Calculated properties

| Formula | Symmetry | Method | Remark | Formation enthalpy [eV atom⁻¹] | lab value |
|---|---|---|---|---|---|
| Nb3In intermetallic | Cmmm | DFT-r2SCAN | - | -0.01 | - |
| OsBiSb | Pmn21 | vdW-DF-C09 | - | 0.30 | - |
| Ba3SrAg4Se6 | Cm | DFT-HSE06 | - | -1.38 | - |
| W4CuAl3 intermetallic | P3m1 | DFT-r2SCAN | - | 0.20 | - |
| LaAuZn2Ga intermetallic | I-4m2 | DFT (LDA) | - | -0.51 | - |
| lithium gallium hydride (LiGaH) | R-3m | MACE-MPA-0 (machine-learned potential) | - | -0.24 | - |
| ordered In0.2Al0.8P0.4As0.6 | R3m | DFT-r2SCAN | - | -0.59 | - |
| ScCuSn | P63mc | WC | doubtful: it includes the strain energy of another functional's geometry | -0.61 | - |
| ZrNbC2 | R3m | DFT-r2SCAN | - | -0.62 | - |
| scandium antimonide (Sc3Sb) | Pm-3n | DFT-r2SCAN | - | -0.55 | - |
| Ga2Al2N3As | Pmm2 | optB88-vdW | - | -0.82 | - |
| YInNa2IBr5 | P1 | PET-MAD-S 1.6 (machine-learned potential) | - | -1.78 | - |
| GeC7 | P-43m | LAK | doubtful: it includes the strain energy of another functional's geometry | 0.78 | - |
| zirconium germanide (ZrGe) | P63/mmc | RPA@r²SCAN | - | -0.61 | - |
| Zr3TaC2N2 | R-3m | DFT-HSE06 | - | -1.41 | - |
| Au3Pd intermetallic | Pmm2 | r²SCAN+rVV10+SOC | - | -0.07 | Au3Pd (alloy, Fm-3m): formation enthalpy = -32 kJ/mol (298 K, direct reaction calorimetry) |
| Al2InPAs2 | P3m1 | DFT-r2SCAN | - | -0.54 | - |
| Sc3BiS2Te4 | R3m | DFT (LDA) | - | -1.13 | - |
| Ti2AgAl3 | R-3m | SevenNet-0 (machine-learned potential) | - | -0.31 | - |
| Ba2LiAuO4 | P4/mmm | SCAN+rVV10 | doubtful: it includes the strain energy of another functional's geometry | -2.14 | - |
| Mg2ZnS2Te | Cmc21 | MS-B86bl | - | -1.04 | - |
| potassium hafnium niobium oxide (K2HfNbO6) | Fm-3m | DFT-r2SCAN | - | -2.82 | - |
| strontium cadmium sulfide (Sr4CdS5) | I4/mmm | r²SCAN+D4 | doubtful: it includes the strain energy of another functional's geometry | -2.14 | - |
| Mg2PbSe4 | I-42m | DFT-r2SCAN | - | -0.87 | - |
| BeZn3S2Se2 | Amm2 | DFT (LDA) | - | -0.81 | - |
| Ti2Al3 intermetallic | Fdd2 | PET-OMAD-S (machine-learned potential) | - | -0.37 | - |
| copper mercury lead telluride (Cu2HgPbTe4) | I-42m | SOGGA | - | -0.03 | - |
| Mo3ZrSe8 | P-3m1 | r²SCAN+rVV10 | - | -0.70 | - |
| PtPbSeTe | Amm2 | optB88-vdW | doubtful: it includes the strain energy of another functional's geometry | -0.20 | - |
| MgAu2Se4 | I41/a | DFT-PBEsol | - | -0.38 | - |
| SnPtS2Te2 | P3m1 | rVV10 | doubtful: it relaxed to a cell whose proportions differ from the given one's by over 8% | -0.39 | - |
| ScBC | P63/mmc | DFT-PBEsol | - | -0.72 | - |